Simulation summary

compound	symmetry	case	theory	remark	result	expt.
Ca3LaSe4	#65	-	vdW-DF-cx	-	electronic DOS in a window of about ±0.2 eV centered on the Fermi energy 0.283 states/eV per atom	-
FeCo2Rh	#25	-	PBEsol	not the ground state	electronic DOS in a window of about ±0.2 eV centered on the Fermi energy 1.438 states/eV per atom; average vF 2.198 10⁵ m/s; spin polarisation of the electronic states near the Fermi level -0.09 %; largest local magnetic moment (spin contribution) 2.482 μ_B; total energy with respect to the I-4m2 structure 3.69 meV/atom	-
B11 TiAu	P4/nmm	+2% biaxial strain in the (001) plane, other dimensions held	HSE06	-	electronic DOS in a window of about ±0.2 eV centered on the Fermi energy 0.414 states/eV per atom; average vF 5.567 10⁵ m/s	-
Fe2RuB3	#155	-	LDA	-	electronic DOS in a window of about ±0.2 eV centered on the Fermi energy 0.402 states/eV per atom	-
Mn4FePtNi4	#99	+1.6% biaxial strain in the (001) plane	HISS	-	electronic DOS in a window of about ±0.2 eV centered on the Fermi energy 0.192 states/eV per atom; spin polarisation of the electronic states near the Fermi level 22.92 %; largest local magnetic moment (spin contribution) 4.197 μ_B; energy difference ΔE with respect to the unstrained lattice 2.341 meV/atom; mean in-plane stress σ∥ (positive = tensile) 1.686 GPa	-
NbFe2	#227	-	r2SCAN+SOC	-	electronic DOS in a window of about ±0.2 eV centered on the Fermi energy 1.030 states/eV per atom; largest local magnetic moment (spin contribution) 2.441 μ_B; largest magnitude of the atomic orbital moment μL 0.037 μ_B	-
Ce2IrGe	P21/m	on the lattice of La2IrGe	PBEsol	-	electronic DOS in a window of about ±0.2 eV centered on the Fermi energy 2.796 states/eV per atom; spin polarisation of the electronic states near the Fermi level 46.84 %; largest local magnetic moment (spin contribution) 0.353 μ_B	-
V4WIr5	#123	-	TM	-	electronic DOS in a window of about ±0.2 eV centered on the Fermi energy 0.968 states/eV per atom	-
Ba2TaTiO6	P4/mmm	-	r2SCAN	-	electronic DOS in a window of about ±0.2 eV centered on the Fermi energy 0.234 states/eV per atom; shear modulus (VRH average) 112.0 GPa; Young's modulus E in the Hill approximation 278.5 GPa; elastic constant C11 350.0 GPa; elastic constant C12 107.1 GPa; elastic constant C13 101.6 GPa	-
Fe4Co4N	#139	+3.6% shear strain between [110] and [001]	PBEsol	-	electronic DOS in a window of about ±0.2 eV centered on the Fermi energy 1.006 states/eV per atom; spin polarisation of the electronic states near the Fermi level -52.07 %; largest local magnetic moment (spin contribution) 2.425 μ_B; energy difference ΔE with respect to the unstrained lattice 4.123 meV/atom; tangential stress 3.588 GPa	-
Mn5Fe	#65	-	r2SCAN	doubtful: two programs disagree under PBEsol	electronic DOS in a window of about ±0.2 eV centered on the Fermi energy 0.604 states/eV per atom	-
Mn3B4	Immm	-0.8% biaxial strain in the (100) plane	PBEsol	-	electronic DOS in a window of about ±0.2 eV centered on the Fermi energy 0.619 states/eV per atom; spin polarisation of the electronic states near the Fermi level 15.86 %; largest local magnetic moment (spin contribution) 1.572 μ_B; energy difference ΔE with respect to the unstrained lattice 1.912 meV/atom; mean in-plane stress σ∥ (positive = tensile) -4.364 GPa	unstrained Mn3B4 (Immm): ordered moment = 2.92 μB (for Mn, the larger of two Mn sites' saturated moments, by neutron diffraction)
Co3Pd5	P4/mmm	-	BEEF-vdW	-	electronic DOS in a window of about ±0.2 eV centered on the Fermi energy 1.127 states/eV per atom; spin polarisation of the electronic states near the Fermi level -75.27 %; largest local magnetic moment (spin contribution) 2.049 μ_B	-
MnCo7	#187	-	r2SCAN	-	electronic DOS in a window of about ±0.2 eV centered on the Fermi energy 0.856 states/eV per atom; spin polarisation of the electronic states near the Fermi level -67.87 %; largest local magnetic moment (spin contribution) 3.410 μ_B	-
SnAu2SbBi2	Cm	at 3 GPa	HSE06	doubtful: it relaxed to a cell whose proportions differ from the given one's by over 8%	electronic DOS in a window of about ±0.2 eV centered on the Fermi energy 0.293 states/eV per atom	-
Cd4SnSe5	#139	+1.5% uniaxial strain along [110]	HSE06	-	electronic DOS in a window of about ±0.2 eV centered on the Fermi energy 0.086 states/eV per atom	-
BaAlO3	#221	on the lattice of BaInO3	r2SCAN-L	-	electronic DOS in a window of about ±0.2 eV centered on the Fermi energy 1.162 states/eV per atom	-
SrPtZnAs2	#119	-	PBEsol	-	electronic DOS in a window of about ±0.2 eV centered on the Fermi energy 0.402 states/eV per atom	-
CrB2	#166	+1.2% biaxial strain in the (10-10) plane	r2SCAN	-	electronic DOS in a window of about ±0.2 eV centered on the Fermi energy 0.381 states/eV per atom; energy difference ΔE with respect to the unstrained lattice 4.979 meV/atom; mean in-plane stress σ∥ (positive = tensile) 8.462 GPa	-
SrVMnP2	#119	-	PBEsol	doubtful	electronic DOS in a window of about ±0.2 eV centered on the Fermi energy 0.607 states/eV per atom; spin polarisation of the electronic states near the Fermi level -29.58 %; largest local magnetic moment (spin contribution) 2.064 μ_B; E_MCA (positive: easy axis, negative: easy plane) 0.037 meV/atom; magnetocrystalline anisotropy energy density (positive for an easy axis) 0.341 MJ/m³; M_orb for the most magnetic atomic species 0.023 μ_B	-
PdAu5	#12	on the lattice of NiAu5	PBEsol	-	electronic DOS in a window of about ±0.2 eV centered on the Fermi energy 0.289 states/eV per atom	-
ScNiZnAl	#216	-	mBEEF	-	electronic DOS in a window of about ±0.2 eV centered on the Fermi energy 0.467 states/eV per atom; average vF 4.668 10⁵ m/s	-
CaIn3	#221	-	MS2	doubtful	electronic DOS in a window of about ±0.2 eV centered on the Fermi energy 0.477 states/eV per atom; average vF 8.332 10⁵ m/s	-
Ba2Pt2Pd2P3	#119	-	OFR2	-	electronic DOS in a window of about ±0.2 eV centered on the Fermi energy 0.450 states/eV per atom	-
NiCu5	#10	-	PBEsol	-	electronic DOS in a window of about ±0.2 eV centered on the Fermi energy 0.429 states/eV per atom	-
Cr4Fe3Ni	#115	-	PBEsol	doubtful	electronic DOS in a window of about ±0.2 eV centered on the Fermi energy 1.090 states/eV per atom; spin polarisation of the electronic states near the Fermi level -10.60 %; largest local magnetic moment (spin contribution) 0.564 μ_B	-
Nb5Te4	#87	+1% uniaxial strain along [001]	PBEsol	-	electronic DOS in a window of about ±0.2 eV centered on the Fermi energy 0.596 states/eV per atom; uniaxial normal stress (compression negative) 1.095 GPa	-
Pu2Pt2Ga	#127	-	PBEsol+SOC	not the ground state	electronic DOS in a window of about ±0.2 eV centered on the Fermi energy 2.463 states/eV per atom; largest local magnetic moment (spin contribution) 4.487 μ_B; largest magnitude of the atomic orbital moment μL 2.521 μ_B	-
ZnTiN2	#141	-	TM	-	electronic DOS in a window of about ±0.2 eV centered on the Fermi energy 0.068 states/eV per atom	-
CuZrP2	#129	at 3 GPa	LDA	-	electronic DOS in a window of about ±0.2 eV centered on the Fermi energy 0.324 states/eV per atom	-
alpha-MoB	-	-	AM05	-	electronic DOS in a window of about ±0.2 eV centered on the Fermi energy 0.333 states/eV per atom	-
BaZrAs2	#194	+1% biaxial strain in the (10-10) plane, other dimensions held	PBEsol	-	electronic DOS in a window of about ±0.2 eV centered on the Fermi energy 0.209 states/eV per atom; energy difference ΔE with respect to the unstrained lattice 2.432 meV/atom; mean in-plane stress σ∥ (positive = tensile) 1.595 GPa	-